Q: What does HSE06 give for trigonal Al5InAs4P2 (space group P3m1, No. 156) (remark: doubtful: it includes the strain energy of another functional's geometry)?
A: The formation energy from the elements is -0.6 eV per atom.

Task: estimate the rev-vdW-DF2 result for trigonal Sn2TiY3N2 (space group P3m1, No. 156) (remark: doubtful: it includes the strain energy of another functional's geometry).
Answer: formation energy from the elements -1.2 eV per atom

Q: What does r²SCAN give for orthorhombic Sr3BaO3 (space group Imm2, No. 44) (-1% biaxial strain in the (001) plane)?
A: The volume per atom is 28 Å³/atom.

Q: What does LDA give for cubic ordered Hf0.5Zr0.5Fe2 (space group F-43m, No. 216) (+2% uniaxial strain along [001], other dimensions held)?
A: The N(E) within ~0.2 eV of EF is 1.268 states/eV per atom, the spin polarization P close to the Fermi level is -16.58 %, the maximum local spin moment is 1.441 μB, the magnetocrystalline anisotropy energy (MAE, easy axis positive) is 0.031 meV atom⁻¹, the K_MCA (> 0 for an easy axis) is 0.373 MJ/m³ and the mL (most magnetic element) is 0.063 μB.

Task: estimate the HSEsol result for triclinic ordered MgS0.5Te0.5 (space group P1, No. 1) (remark: doubtful: it includes the strain energy of another functional's geometry).
Answer: total-energy difference E − E(ordered I-42d) 19.37 meV atom⁻¹

Q: What does MACE-MPA-0 (machine-learned potential) give for tetragonal AlMnCr (space group I4mm, No. 107)?
A: The volume per atom is 12 Å³/atom.

Q: What does r²SCAN give for Eu2MgZnAl6 (space group C222) (+1.5% biaxial strain in the (100) plane)?
A: The spin polarization P close to the Fermi level is 54.13 %, the maximum local spin moment is 6.904 μB, the elastic strain energy is 3.973 meV atom⁻¹ and the avg. in-plane stress (+ = tension) is 1.930 GPa.

Task: estimate the B3LYP result for stannite ZnCu2SiTe4 (space group I-42m, No. 121).
Answer: volume per atom 28 Å³/atom

Task: estimate the HSE06 result for monoclinic Y5Se7 (space group C2/m, No. 12).
Answer: N(E) within ~0.4 eV of EF 0.154 states/eV per atom

Q: What does r²SCAN give for rhombohedral FeLu2LiO6 (space group R-3, No. 148) (spins 120° spiral)?
A: The magnetic moment is 0.0 Bohr magnetons per atom.

Q: What does r2SCAN+rVV10 give for W2CrSe4Te2 (space group P3m1)?
A: The calculated smallest direct gap is 0.711 eV.

Q: What does r²SCAN give for Nb3TaVN5 (space group Cm) (+2% biaxial strain in the (001) plane, other dimensions held) (remark: doubtful: the average over energy may be far from the value at the Fermi level itself, and can even change the other way)?
A: The N(E) within ~0.2 eV of EF is 0.093 states/eV per atom.

Task: estimate the r²SCAN result for hexagonal CoZrGe (space group P63/mmc, No. 194).
Answer: volume per atom 16 Å³/atom

Task: estimate the r²SCAN result for hexagonal ScCsS2 (space group P63/mmc, No. 194).
Answer: volume per atom 26 Å³/atom

Task: estimate the PBEsol+D3(BJ) result for AuInS2 (space group P42/m) (remark: doubtful: it includes the strain energy of another functional's geometry).
Answer: formation energy from the elements -0.2 eV per atom

Q: What does PBEsol give for monoclinic Zn3Cd3S4Se2 (space group C2/m, No. 12) (remark: doubtful: the gap is so narrow that the bands may be crossed or inverted)?
A: The calculated Eg is 0.0 eV.

Q: What does PBEsol give for cubic perovskite NbBaO3 (+1% biaxial strain in the (111) plane)?
A: The volume per atom is 14 Å³/atom.
Experiment gives unstrained NbBaO3 (Pm-3m) a volume of 13.18 Å³/atom (diffraction).

Q: What does r²SCAN give for cubic Tl3Pu (space group Pm-3m, No. 221) (remark: doubtful)?
A: The bulk modulus B is 47 GPa.

Q: What does MACE-MPA-0 (machine-learned potential) give for hexagonal Ga2PbIr2 (space group P63/mmc, No. 194)?
A: The Hill-averaged shear modulus GH is 32.82 GPa, the Young's modulus E in the Hill approximation is 89.66 GPa, the C11 is 129.4 GPa, the C12 is 90.28 GPa, the C13 is 100.8 GPa and the C33 is 181.7 GPa.

Q: What does SCAN+rVV10 give for cubic Zr2La2O7 (space group Fd-3m, No. 227) (+2.4% biaxial strain in the (111) plane, other dimensions held)?
A: The calculated smallest direct gap is 4.510 eV.

Task: estimate the PBEsol result for tetragonal Ag5Y4Sr (space group P4/mmm, No. 123) (remark: doubtful).
Answer: N(E) within ~0.2 eV of EF 0.697 states/eV per atom

Task: estimate the SevenNet-l3i5 (machine-learned potential) result for trigonal LuY3La2O9 (space group P3m1, No. 156) (+1.6% biaxial strain in the (10-10) plane, other dimensions held).
Answer: elastic strain energy 6.046 meV atom⁻¹ and avg. in-plane stress (+ = tension) 3.988 GPa

Q: What does LDA give for Cu4Ga4SeSTe6 (space group Pm) (remark: doubtful: it includes the strain energy of another functional's geometry)?
A: The formation energy from the elements is -0.1 eV per atom.

Q: What does HISS give for HfTiNbSn (space group P4mm) (-0.8% biaxial strain in the (001) plane)?
A: The calculated Eg is 0.0 eV.

Q: What does r²SCAN give for rhombohedral HgSnPb3Se5 (space group R3m, No. 160)?
A: The volume per atom is 28 Å³/atom.

Q: What does rev-vdW-DF2 give for monoclinic Ta2PtTe6 (space group C2/m, No. 12) (at 1 GPa)?
A: The N(E) within ~0.2 eV of EF is 0.415 states/eV per atom.

Q: What does HSE06+D3 give for monoclinic C4H8N2O4 (space group C2/m, No. 12) (+1.2% shear strain between [100] and [010]) (remark: doubtful)?
A: The me* is 1.70 m_e.

Task: estimate the r2SCAN+D3(BJ)-ATM result for triclinic C9H9ClN2O2 (space group P-1, No. 2) (+2.4% biaxial strain in the (001) plane, other dimensions held) (remark: doubtful).
Answer: me* 2.94 m_e

Q: What does PBE0 give for monoclinic Zn4Cd2Mg6Te3Se9 (space group Pm, No. 6)?
A: The calculated smallest direct gap is 2.198 eV and the median energy of optical excitations is 6.964 eV.

Task: estimate the HLE17 result for cubic ReKF6 (space group Fm-3m, No. 225) (+3% uniaxial strain along [110]).
Answer: magnetic moment 0.3 Bohr magnetons per atom

Task: estimate the TASK result for trigonal InHBrI (space group P3m1, No. 156).
Answer: calculated Eg 0.0 eV

Task: estimate the r²SCAN result for Ba3Mg6Pt3Ag2Au (space group Fmm2) (+3% biaxial strain in the (010) plane, other dimensions held).
Answer: elastic strain energy 15.12 meV atom⁻¹ and avg. in-plane stress (+ = tension) 3.045 GPa